First-principles data

compound	space group	system	theory	remark	result	measured
Cs2MgBr4	I4/mmm	(100) surface, 5.4 Å film	HSE	-	mean distance to the nearest neighbour 2.883 Å; distance between the film's outermost nuclei 4.185 Å; shortest distance between two atoms 2.567 Å	-
Sc₃Hf₄Zr₄	P-1	neutral v_Hf center (next to 6 Hf, 1 Sc and 5 Zr), 44-atom simulation cell	r²SCAN	-	mean outward shift of the defect site's first shell of neighbours 0.053 Å; largest shift of a host atom 0.105 Å	-
RbK₂H₂F	I4/mmm	neutral v_F center, 30-atom simulation cell	DFT-LDA	-	net spin moment of the cell 1 μB; largest spin moment on one atom 0.127 μB	-
TiCo	Pnma	-	r²SCAN	-	formation energy -0.25 eV/atom	TiCo (Pm-3m): formation enthalpy -82.6 kJ/mol (298 K, direct synthesis calorimetry)
ZrWN	P4/nmm	neutral v_Zr center, 24 atoms per supercell, pure elements as reference	GGA-PBEsol	-	formation energy 2.47 eV	-
CoIn6	P4/mmm	Ge substituting for In (site 2 of 3), 1 in 24	GGA-PBEsol	-	density of states within about 0.4 eV of the Fermi level 0.611 states/eV per atom	-
La2NbO5	I4/m	neutral F interstitial, 32-atom cell, from the pure elements	GGA-PBEsol	-	formation energy -1.56 eV	-
Cu₃AsS₄	I-42m	Mg_Cu center (site 1 of 2), substituted fraction x = 1/15	HSE	doubtful: it includes the strain energy of another functional's geometry	substitution energy -1.14 eV	-
LaTiAlGe₂	I-4m2	neutral Al_La center, 25-atom simulation cell	r²SCAN	-	mean outward shift of the defect site's first shell of neighbours 0.042 Å; largest shift of a host atom 0.144 Å	-
(11-20) MgHgBeS₃ surface	P3m1	film thickness 5.8 Å	r2SCAN+rVV10	-	ionization energy 6.06 eV	-
(11-20) Ta₄SnC₂P surface	P-6m2	film thickness 8.1 Å	r²SCAN	-	surface energy 2.38 J/m2	-
AgCu₈Se₆	R-3	-	rMS-RPBEl	-	density of states within about 0.4 eV of the Fermi level 0.535 states/eV per atom	-
Ba₃Mg₄Zn₄	I-42m	-	HSE	-	density of states within about 0.4 eV of the Fermi level 0.725 states/eV per atom	-
(010) Cu₂InSe₂S surface	Cc	film thickness 17.6 Å	r²SCAN	-	work function 5.59 eV	-
BaBi₂O₄	R-3m	two-dimensional crystal, 1-layer	HSE06+D3	-	mean distance to the nearest neighbour 2.185 Å; height between the outermost atoms 6.631 Å; lattice constant a 4.003 Å	-
SrCaSn	F-43m	-	PET-OMAD-S (machine-learned potential)	-	formation energy -0.62 eV/atom	-
(110) SnGe₂ surface	Imma	film thickness: 6.0 Å, termination: H	HSE	-	theoretical band gap 2.62 eV	-
CoCl₃	P-31m	two-dimensional crystal, 3 monolayers	r²SCAN	-	ionization energy 7.10 eV	-
La₂O	P4/mmm	neutral Hᵢ center, 24-atom simulation cell	HSE	-	density of states within about 0.4 eV of the Fermi level 0.703 states/eV per atom	-
Ir₂Ga	P2/m	Co_Ir center (next to 6 Ga and 7 Ir), substituted fraction x = 1/16	vdW-DF2	-	density of states within about 0.4 eV of the Fermi level 0.619 states/eV per atom	-
GeSbTe₃	-	Se_Sb center in a sheet, substituted fraction x = 1/8	r2SCAN+SOC	-	work function 4.96 eV	-
Mo₂V₂S₇Se	P1	W_Mo center (next to 5 S and 1 Se), substituted fraction x = 1/4	r2SCAN+D3(BJ)	-	density of states within about 0.4 eV of the Fermi level 0.506 states/eV per atom	-
Sr₂YRh₄Sb₃	P-4m2	neutral v_Rh center (site 3 of 3), 30-atom simulation cell	r²SCAN	-	mean outward shift of the defect site's first shell of neighbours 0.015 Å; largest shift of a host atom 0.100 Å	-
Ti₃Nb₃GeSi₂	P-62m	-	GGA-PBEsol	-	formation energy -0.69 eV/atom	-
antifluorite Mg₂Ge	Fm-3m	Rh_Mg center, 3.12% Rh substitution	HSE	doubtful: a hybrid seldom loses a moment, so this one has probably kept a false state from its start	theoretical widest gap near the Fermi level 0.380 eV; theoretical gap between filled and empty levels 0.000 eV; net spin moment of the cell 0.000 μB; largest spin moment on one atom 0.000 μB	undoped Mg2Ge (antifluorite, Fm-3m): band gap 0.54 eV (298 K, indirect)
wolframite-type ScTaO4	P2/c	Re substituting for Ta, 1 in 4	r²SCAN	-	net spin moment of the cell 2 μB	-
(010) PbHfO₃ surface	P2₁/m	film thickness 8.6 Å	HSE	-	surface energy 0.76 J/m2	-
YRhAuAg	Pmmm	neutral v_Rh center, 32 atoms per supercell, pure elements as reference	r2SCAN+SOC	doubtful: it includes the strain energy of another functional's geometry	formation energy 1.54 eV	-
(100) Rb₂NbO₃F surface	I4mm	film thickness 10.0 Å	GGA-PBEsol	-	surface energy 0.62 J/m2	-
TaNb₂Mo₃	Pmma	-	HSE12s+SOC	-	theoretical band gap 0.00 eV	-
NbW₄AlN₆	P3m1	Mo_W center (site 4 of 4), 25% Mo substitution	GAM	-	density of states within about 0.4 eV of the Fermi level 0.621 states/eV per atom	-
cubic antiperovskite Ca₃GeO	-	-	WC	-	theoretical gap between filled and empty levels 0.000 eV	-